Computed values

[DFT-PBEsol] Fe4AuGeC2 (P-6m2, hexagonal): lowest optical phonon at the zone centre (negative if imaginary) = 59.50 cm⁻¹
[PET-MAD-S 1.6 (machine-learned potential)] ScWF6 (Fm-3m): lowest optical phonon at the zone centre (negative if imaginary) = 91.06 cm⁻¹
[DFT-PBEsol] ordered ZrTaSi0.25Ge0.75 (Pm, monoclinic): lowest optical phonon at the zone centre (negative if imaginary) = 97.14 cm⁻¹
[DFT-PBEsol] CsHg2TlTe4 (I222): lowest optical phonon at the zone centre (negative if imaginary) = 14.16 cm⁻¹
[DFT-PBEsol] LiZrRhSi (F-43m): lowest optical phonon at the zone centre (negative if imaginary) = 212.3 cm⁻¹, mean electronic relative permittivity = 17.32, long-wavelength refractive index (mean over directions) = 4.162, birefringence (extraordinary less ordinary index) = 0.000
[DFT-PBEsol] WMn2InB4 (Pmmm, orthorhombic): lowest optical phonon at the zone centre (negative if imaginary) = 71.39 cm⁻¹
[PET-OMat-S (machine-learned potential)] Nb7Ni (Im-3m, cubic): lowest optical phonon at the zone centre (negative if imaginary) = 89.18 cm⁻¹
[DFT-PBEsol] C4H12I4N2 (P-1, triclinic), under 6 GPa: lowest optical phonon at the zone centre (negative if imaginary) = 55.43 cm⁻¹
[MACE-MPA-0 (machine-learned potential)] CdMnO3 (I4/mcm) (remark: not the ground state): lowest optical phonon at the zone centre (negative if imaginary) = -159.7 cm⁻¹
[DFT-HSE06] Lu3In5 (Cmmm, orthorhombic): lowest optical phonon at the zone centre (negative if imaginary) = 34.77 cm⁻¹
[PET-OMAD-S (machine-learned potential)] Pd2Pb3 (P6_3/mmc, hexagonal): lowest optical phonon at the zone centre (negative if imaginary) = 33.07 cm⁻¹
[SevenNet-0 (machine-learned potential)] K2TlAs (Amm2, orthorhombic): lowest optical phonon at the zone centre (negative if imaginary) = 36.62 cm⁻¹
[SevenNet-l3i5 (machine-learned potential)] Ni6IrPt (P4/mmm, tetragonal): lowest optical phonon at the zone centre (negative if imaginary) = 91.97 cm⁻¹
[SevenNet-0 (machine-learned potential)] Fe5Ni4Si3 (C2/m, monoclinic) (remark: doubtful: it relaxed to a cell whose proportions differ from the given one's by over 8%): lowest optical phonon at the zone centre (negative if imaginary) = 46.93 cm⁻¹
[DFT-PBEsol] MnFe5Cd4 (P4/mmm, tetragonal) (remark: doubtful): lowest optical phonon at the zone centre (negative if imaginary) = 47.40 cm⁻¹
[MACE-MPA-0 (machine-learned potential)] NbRuCu (I4mm, tetragonal): lowest optical phonon at the zone centre (negative if imaginary) = 120.4 cm⁻¹
[MACE-MPA-0 (machine-learned potential)] Ti2NbPt (Ama2): lowest optical phonon at the zone centre (negative if imaginary) = 84.67 cm⁻¹
[r²SCAN+D3(BJ)] C3H6N8O6 (P-1, triclinic): lowest optical phonon at the zone centre (negative if imaginary) = 40.26 cm⁻¹
[SevenNet-l3i5 (machine-learned potential)] Ga2GeSe5 (Cmcm): lowest optical phonon at the zone centre (negative if imaginary) = -131.9 cm⁻¹
[DFT-PBEsol] Sr4Bi2S (I4/mmm): lowest optical phonon at the zone centre (negative if imaginary) = 16.56 cm⁻¹
[SevenNet-0+D3(BJ) (machine-learned potential)] Ca4PbBi2O2 (Pmm2): lowest optical phonon at the zone centre (negative if imaginary) = 34.76 cm⁻¹
[PET-OMat-S (machine-learned potential)] Ta2NbVO10 (Cm): lowest optical phonon at the zone centre (negative if imaginary) = -230.4 cm⁻¹
[DFT-PBEsol] ordered In0.5Al0.5P (P-4m2, tetragonal), ε = +3% along [001], all other strain components zero: lowest optical phonon at the zone centre (negative if imaginary) = 99.87 cm⁻¹, mean electronic relative permittivity = 9.751, long-wavelength refractive index (mean over directions) = 3.123 [measured: In0.5Al0.5P (alloy, F-43m): refractive index = 2.9251 (film, at 1735.21 nm, spectroscopic ellipsometry at 1.735 µm)]
[DFT-PBEsol] ScNi2Cd (Fm-3m, cubic): lowest optical phonon at the zone centre (negative if imaginary) = 134.3 cm⁻¹